Simulation summary

CrB-type scandium monosilicide by r2SCAN → electron-phonon resistivity at 300 K 18.0 micro-ohm cm; vs measured: resistivity 30 μΩ cm (293 K)
B2 ScRu by r2SCAN → electron-phonon resistivity at 300 K 6.6 micro-ohm cm
half-Heusler MnPtSn (space group F-43m) by PBEsol → electron-phonon resistivity at 300 K 9.7 micro-ohm cm
IrTe2 (space group C2/m) by r2SCAN → electron-phonon resistivity at 300 K 30.0 micro-ohm cm; vs measured: resistivity 120 μΩ cm (polycrystal, 300 K, PPMS resistivity)
manganese monogermanide (MnGe) (space group P6/mmm) by PBEsol → electron-phonon resistivity at 300 K 23.0 micro-ohm cm
Pd7Se2 (space group P21/c) by PBEsol → electron-phonon resistivity at 300 K 84.0 micro-ohm cm
Pt5HgP (space group P4/mmm) by PBEsol + spin-orbit coupling → electron-phonon resistivity at 300 K 22.0 micro-ohm cm
fcc iridium (space group Fm-3m) by r2SCAN → electron-phonon resistivity at 300 K 4.7 micro-ohm cm; vs measured: resistivity 5.3 μΩ cm (298 K, near room temperature)
Ir2HfAl (space group I4/mmm) by r2SCAN → electron-phonon resistivity at 300 K 12.0 micro-ohm cm
PaPt3 (space group P63/mmc) by PBEsol + spin-orbit coupling → electron-phonon resistivity at 300 K 34.0 micro-ohm cm
ScSi2 (space group I41/amd) by r2SCAN → electron-phonon resistivity at 300 K 24.0 micro-ohm cm
CsCl-type YTl (space group Pm-3m) by r2SCAN → electron-phonon resistivity at 300 K 35.0 micro-ohm cm
Ta4GaC3 (space group P63/mmc) by r2SCAN → electron-phonon resistivity at 300 K 33.0 micro-ohm cm
Pd8In2S (space group P4/mmm) by r2SCAN → electron-phonon resistivity at 300 K 27.0 micro-ohm cm
ThPd2Ge2 (space group I4/mmm) by PBEsol + spin-orbit coupling → electron-phonon resistivity at 300 K 23.0 micro-ohm cm
Sc4Bi3Se (space group Cmmm) by r2SCAN → electron-phonon resistivity at 300 K 33.0 micro-ohm cm
YPtP (space group P-6m2) by PBEsol + spin-orbit coupling → electron-phonon resistivity at 300 K 31.0 micro-ohm cm
NdRh2P2 (space group P4/nmm) by r2SCAN → electron-phonon resistivity at 300 K 49.0 micro-ohm cm
Cu2AlS3 (space group Imm2) by r2SCAN → electron-phonon resistivity at 300 K 39.0 micro-ohm cm
CsCl-type CaPd (space group Pm-3m) by r2SCAN → electron-phonon resistivity at 300 K 7.3 micro-ohm cm
Hf3C2N (space group P-3m1) by PBEsol + spin-orbit coupling → electron-phonon resistivity at 300 K 10.0 micro-ohm cm
PdPt2Zn3 (space group P4/mmm) by PBEsol + spin-orbit coupling → electron-phonon resistivity at 300 K 3.9 micro-ohm cm
CaMn2Ge2 (space group I4/mmm) by PBEsol → electron-phonon resistivity at 300 K 79.0 micro-ohm cm
C15 ZrZn2 (space group Fd-3m) by PBEsol → electron-phonon resistivity at 300 K 35.0 micro-ohm cm